TiSi2C3 (#156), at a pressure of 5 GPa / evGW0@r²SCAN / calculated VBM–CBM gap: 1.79 eV
LuBr2Cl (P1) / HSE06 hybrid DFT / calculated VBM–CBM gap: 5.38 eV
tin(IV) hydride (SnH4) (#15), at a pressure of 2 GPa / r²SCAN+D3(BJ)-ATM / calculated VBM–CBM gap: 4.42 eV
AgCuAl2O4 (#187), biaxial ε_∥ = -2.4%, (0001) plane / LDA (VWN) / calculated VBM–CBM gap: 1.09 eV
BaMg4Ge3 (#123) / DFT (PBEsol) / calculated VBM–CBM gap: 0.00 eV
Rb3La3S3Te2Se (#8) / HSE06 hybrid DFT / calculated VBM–CBM gap: 2.68 eV
Cd2B (#164), at the lattice parameters of Mg2B / DFT-LDA / calculated VBM–CBM gap: 0.00 eV
Sr2FeTaO6 (#225) / r2SCAN meta-GGA (remark: not the ground state) / calculated VBM–CBM gap: 1.06 eV [lab value: Sr2FeTaO6 (alloy, Pnma): band gap = 2.08 eV (nanostructure, diffuse reflectance)]
Y2SeOF2 (P4mm) / HSE06 hybrid DFT / calculated VBM–CBM gap: 2.29 eV
Al3AsSb2 (#156) / HSE12s / calculated VBM–CBM gap: 1.06 eV
Na2MgBrClI2 (Immm) / DFT-LDA / calculated VBM–CBM gap: 2.88 eV
In3GaNAs3 (#160) / HSE06 hybrid DFT / calculated VBM–CBM gap: 0.00 eV
Ca2BiSb2 (#71) / HSE06 hybrid DFT / calculated VBM–CBM gap: 0.00 eV
1T-titanium disulphide, sheared by +1.12% between the [11-20] and [1-100] axes / vdW-DF-cx / calculated VBM–CBM gap: 0.00 eV [lab value: unstrained TiS2 (P-3m1): band gap = 0.2 eV (approximate, degenerate semiconductor)]
tungstia (WO3) (#113), biaxially strained by +1.5% in the (001) plane, cell otherwise fixed / HSE06 hybrid DFT / calculated VBM–CBM gap: 2.86 eV [lab value: unstrained WO3 (phase not stated): band gap = 2.8 eV (indirect, approximate)]
Hg2GeSiBi4 (#82) / AM05 / calculated VBM–CBM gap: 0.00 eV
La2InCuSi2 (P-6m2), on the lattice of La2AgCuSi2 / vdW-DF3-opt2 / calculated VBM–CBM gap: 0.00 eV
Ti4Ta4SiGe3 (#38), biaxial ε_∥ = -1.2%, (100) plane / optB88-vdW / calculated VBM–CBM gap: 0.00 eV
Ti3Rh (#63) / HSE06 hybrid DFT / calculated VBM–CBM gap: 0.00 eV
TiSiO4 (Cmmm), on the lattice of SnSiO4 / N12 / calculated VBM–CBM gap: 0.99 eV
Y2SSeH2 (#164) / QSGW / calculated VBM–CBM gap: 3.30 eV
SrMgScPt2 (F222) / HSE06 hybrid DFT / calculated VBM–CBM gap: 0.00 eV
trirubidium arsenate (Rb3AsO4) (#173) / HSE06 hybrid DFT / calculated VBM–CBM gap: 3.93 eV
NbZn6Sn (#123) / HSEsol+SOC / calculated VBM–CBM gap: 0.00 eV